Simulation summary

Within Buckingham (force field), brookite TiO$_2$ (-1.5% biaxial strain in the (001) plane) is found to have an atomic volume of 10.4 Å³/atom. In the lab, unstrained TiO2 (Pbca) shows a volume of 10.72 Å³/atom (diffraction).

TiPtCo$_2$ (P2$_1$/m) was studied in r2SCAN+rVV10, where its E$_{form}$ equals -0.45 eV per atom.

Ir$_2$AgZn$_5$ (I4/mmm) was studied in r²SCAN, where its calculated energy gap equals 0.00 eV.

Cu5Al4 (I4/mmm) was studied in MACE-MPA-0 (machine-learned potential), where its elastic modulus C$_{44}$ equals 53.31 GPa, its ν (Hill average) equals 0.338, its polycrystalline P-wave velocity equals 5.467 km/s, its transverse sound velocity v$_t$ of the polycrystalline aggregate equals 2.707 km/s and its θ$_D$ from the mean sound velocity equals 381.9 K.

GeSi$_5$ (P$\bar{3}$m1) (+2% uniaxial strain along [0001]) was studied in GW (G0W0@PBEsol), where its calculated E$_g$ (direct) equals 1.748 eV.

ordered Ba$_{0.5}$Sr$_{0.5}$Co$_2$O$_4$ (P$\bar{3}$1m) was studied in LDA (remark: not the ground state), where its DOS near E$_F$ (about ±0.4 eV) equals 0.936 states/eV per atom, its spin polarisation of the electronic states near the Fermi level equals -7.66 % and its maximum local spin moment equals 1.395 Bohr magnetons.

ZrCdMg$_2$ (P4/mmm) was studied in HSE06 (remark: without LO-TO splitting), where its highest-frequency Γ mode without LO–TO splitting equals 272 cm^-1.

Within PBEsol, AgAlGeS$_4$ (I$\bar{4}$) is found to have a harmonic average of the effective mass of holes over crystal directions of 1.215 m₀ and a median optical transition energy of 5.492 eV.